Calculated properties

According to HSE06 hybrid DFT, KMgHF2 (P-3m1) has a theoretical direct band gap of 6.42 eV. At the HSEsol level, AlCdGe$_{3}$Si$_{3}$AsS (#160) shows a theoretical direct band gap of 1.22 eV, a ρ$_{calc}$ of 4.16 g/cc and a decomposition energy ΔE$_{d}$ (compound minus competing phases) of 38 meV atom⁻¹. At the HSE06 hybrid DFT level, Mo$_{3}$Al$_{2}$O$_{8}$ (#186) shows a theoretical direct band gap of 1.29 eV and a theoretical E$_{g}$^SOC of 1.12 eV. According to HSE06 hybrid DFT, Pa$_{2}$SrO$_{6}$ (#164) has a theoretical direct band gap of 5.17 eV, a ρ$_{calc}$ of 8.59 g/cc and a decomposition energy ΔE$_{d}$ (compound minus competing phases) of 17 meV atom⁻¹. According to r2SCAN+U, CdNi4O16Pd2Pt2Zn3 (C2, monoclinic) has a theoretical direct band gap of 1.26 eV and a theoretical E$_{g}$^SOC of 1.15 eV. In experiments on MgSiO3 (Pbca), the band gap is 8.8 eV (enstatite, 300 K, normal-incidence specular reflectance). At the HSE06 hybrid DFT level, MgSiO$_{3}$ orthopyroxene shows a theoretical direct band gap of 6.77 eV. According to HSE06 hybrid DFT, TiNF (Pmmn) has a theoretical direct band gap of 1.71 eV. According to HSE06 hybrid DFT, Ta$_{2}$AgKSi$_{4}$O$_{14}$ (#7) has a theoretical direct band gap of 5.47 eV and a theoretical E$_{g}$^SOC of 5.44 eV. Experimentally, MgBi2O6 (P42/mnm) has an optical gap of 1.8 eV (diffuse reflectance) and a band gap of 1.8 eV (powder, optical band gap). According to HSE06 hybrid DFT, trirutile MgBi$_{2}$O$_{6}$ has a theoretical direct band gap of 1.04 eV and a theoretical E$_{g}$^SOC of 1.09 eV. Experiment gives AgCl (Fm-3m) a smallest direct gap of 5.15 eV. At the HSE06 hybrid DFT level, AgCl (#129) shows a theoretical direct band gap of 3.08 eV. According to PBE0, Hf$_{3}$Zn$_{3}$LuF$_{21}$ (#15) has a theoretical direct band gap of 9.30 eV, a ρ$_{calc}$ of 4.52 g/cc and a decomposition energy ΔE$_{d}$ (compound minus competing phases) of 16 meV atom⁻¹. According to HSE06 hybrid DFT, BeZn$_{3}$HgSe$_{5}$ (#1) has a theoretical direct band gap of 2.19 eV and a theoretical E$_{g}$^SOC of 2.06 eV. At the HSE06 hybrid DFT level, B$_{3}$AsSe$_{2}$ (#156) shows a theoretical direct band gap of 2.87 eV. According to HSEsol, B2AsP (I-42d) has a theoretical direct band gap of 1.97 eV, a ρ$_{calc}$ of 4.28 g/cc and a decomposition energy ΔE$_{d}$ (compound minus competing phases) of 4 meV atom⁻¹. According to HSE06 hybrid DFT, AlGaAgNaO$_{4}$ (#4) has a theoretical direct band gap of 3.19 eV. At the HSE06 hybrid DFT level, Ga$_{6}$Ba$_{4}$O$_{12}$Te (#217) shows a theoretical direct band gap of 2.92 eV and a theoretical E$_{g}$^SOC of 2.72 eV.